Calculated properties

With PBE+D3(BJ), we obtain for a free-standing 2D crystal of tantalum diselenide (space group C2/m) (2-layer-thick film) a workfunction of 4.97 eV. Experimentally, TaSe2 (P63/mmc) has a work function of 5.5 eV (film, 4 layers, in-situ ultraviolet photoemission).
With DFT-PBE, we obtain for the (010) surface of HfPtSi (space group Pnma) (7.8 Å film) a workfunction of 4.52 eV.
Calculations on the (001) face of NiCoGeSi (space group P21/m) (11.9 Å thick layer) with DFT-PBE yield a workfunction of 4.42 eV.
Calculations on the (100) surface of TiCd (space group P4/nmm) (5.7 Å film) with DFT-PBE yield a workfunction of 3.18 eV.
Calculations on a (11-20)-cut slab of CoPd intermetallic (t ≈ 8 Å, outermost Pd atoms replaced with Pt) with AM05 yield a workfunction of 4.97 eV.
With DFT-PBEsol, we obtain for a (100)-cut slab of TiPt intermetallic (t ≈ 9 Å, outermost Pt atoms replaced with Au) a workfunction of 4.67 eV.
Calculations on the (10-10) surface of hcp Co (space group P63/mmc) (8.5 Å film) with DFT-PBEsol yield a workfunction of 4.87 eV. Experiment gives Co (P63/mmc) a work function of 4.97 eV (photoelectric).
With rev-vdW-DF2, we obtain for the (100) face of FeB-type hafnium monosilicide (3.4 Å thick layer) a workfunction of 3.49 eV.
With DFT-PBE, we obtain for the (0001) face of HfNi3 intermetallic (space group P63/mmc) (8.6 Å thick layer) a workfunction of 4.75 eV.
Calculations on the (11-20) face of tin lead silicide Sn2PbSi (space group R3m) (6.7 Å thick layer) with DFT-PBEsol yield a workfunction of 4.61 eV.
With DFT-r2SCAN, we obtain for the (11-20) face of PtSeTe (space group P3m1) (9.8 Å thick layer) a workfunction of 5.10 eV.
Calculations on the (0001) face of β-tin(IV) nitride (5.2 Å thick layer) with rev-vdW-DF2 yield a workfunction of 5.88 eV.
With PBEsol+U, we obtain for the (11-20) face of Ti2CO (space group R-3m) (9.0 Å thick layer) a workfunction of 3.27 eV.
Calculations on the (110) face of VFe intermetallic (space group Pm-3m) (8.0 Å thick layer) with r2SCAN+rVV10 (remark: doubtful) yield a workfunction of 4.52 eV.
Calculations on a free-standing 2D crystal of GaTlSeTe (space group R3m) (1 layer thick) with PBE+D3 (remark: doubtful) yield a workfunction of 4.75 eV.
Calculations on the (010) face of ordered TaW0.5Mo0.5 (space group Immm) (6.9 Å thick layer) with DFT-PBEsol yield a workfunction of 4.87 eV.